formula & symmetry & system & method & remark & result & experiment \\
\hline
NbTa7 & P4/mmm & - & DFT (r2SCAN) & - & volume 18.1 A^3/atom & - \\
orthorhombic NiCoRuTa & Pmmm & - & AM05 & - & net magnetic moment μ 0.20 Bohr magnetons per atom & - \\
YCdAl & P63/mmc & - & PET-OMat-S (machine-learned potential) & - & bulk modulus B 65 GPa & - \\
orthorhombic Ca$_{2}$MgSbBi & Cmc2$_{1}$ & - & MACE-MPA-0 (machine-learned potential) & - & bulk modulus B 35 GPa & - \\
SrMnAlIn2 & P4/mmm & - & optB86b-vdW+U & not the ground state; doubtful & DOS near E$_{F}$ (about ±0.2 eV) 0.355 states/eV per atom & - \\
rhombohedral diindium trioxide & - & - & hybrid DFT (HSE06) & - & volume 12.7 A^3/atom & volume 12.61 Å³/atom (diffraction) \\
trigonal Zn$_{3}$Ga$_{3}$Si$_{2}$TaO$_{14}$ & P321 & using the Zn$_{3}$Al$_{3}$Si$_{2}$TaO$_{14}$ cell parameters & PBE0 & - & theoretical energy gap 5.53 eV & - \\
monoclinic PtHf$_{3}$S$_{6}$Se$_{2}$ & C2/m & - & r2SCAN+rVV10 & - & volume 22.0 A^3/atom & - \\